DFT results

Q: What does PBEsol give for ordered PtGe0.5Si0.5 (space group #11) (under biaxial strain of -0.5% in the (001) plane)?
A: The average volume per atom is 15.4 Å^3/atom.

Experiment gives GeZrO4 (I41/a) a volume of 10.41 Å³/atom (diffraction).
Q: What does PBEsol give for GeZrO4 (space group #65)?
A: The average volume per atom is 11.1 Å^3/atom.

Q: What does PBEsol give for Ti3Si (space group #86)?
A: The average volume per atom is 15.8 Å^3/atom.

Q: What does r2SCAN give for MoRu9 (space group P-6m2) (-1% biaxial strain in the (0001) plane)?
A: The average volume per atom is 13.5 Å^3/atom.

Task: estimate the PBE result for Ga3PAs2 (space group #156) (under biaxial strain of -1.5% in the (0001) plane).
Answer: average volume per atom 22.2 Å^3/atom

Q: What does r2SCAN give for ordered AlSb0.5As0.5 (space group #31)?
A: The average volume per atom is 26.0 Å^3/atom.

Task: estimate the PBEsol result for ordered Ge0.5Si4.5C2 (space group #8) (under biaxial strain of +1.5% in the (100) plane).
Answer: average volume per atom 14.3 Å^3/atom

Task: estimate the r2SCAN result for MnRbH3 (space group #221).
Answer: average volume per atom 13.3 Å^3/atom